Calculated properties

BeSe<sub>2</sub> in C2/m, external pressure of 2 GPa
functional: GFN1-xTB (tight binding)
remark: doubtful
volume: 18 Å3/atom

PtPd<sub>2</sub>CoSe<sub>6</sub> in R-3
functional: MACE-MPA-0 (machine-learned potential)
volume: 20 Å3/atom

Hf<sub>2</sub>CuBiN<sub>4</sub> in Cmcm
functional: PET-OMat-S (machine-learned potential)
volume: 13 Å3/atom

ZrB in Pnma
functional: r2SCAN+SOC
volume: 14 Å3/atom

RuW3Ni2Ag2Al8 in Fmmm
functional: MACE-MPA-0 (machine-learned potential)
volume: 14 Å3/atom

Pd4PtTe in C2/m
functional: PBEsol
volume: 16 Å3/atom

CsNa2TaTeSe3 in Cm
functional: WC
volume: 32 Å3/atom

Sn<sub>2</sub>Mg<sub>2</sub>SbPAs<sub>2</sub> in P1
functional: r2SCAN
volume: 28 Å3/atom

Pd<sub>7</sub>Co in Fm-3m
functional: PBEsol
volume: 14 Å3/atom

CdSc2Ni in P4/mmm
functional: MACE-MPA-0 (machine-learned potential)
volume: 19 Å3/atom

C<sub>8</sub>H<sub>16</sub>N<sub>2</sub>O<sub>8</sub>S<sub>2</sub> in P-1
functional: rVV10
remark: doubtful: the cell isn't fully relaxed
volume: 9 Å3/atom
observed: volume 9.32 Å³/atom (295 K, diffraction)

IrF<sub>4</sub> in Fdd2
functional: CHGNet 0.3.0 (machine-learned potential)
remark: doubtful: it relaxed to a cell whose proportions differ from the given one's by over 8%
volume: 14 Å3/atom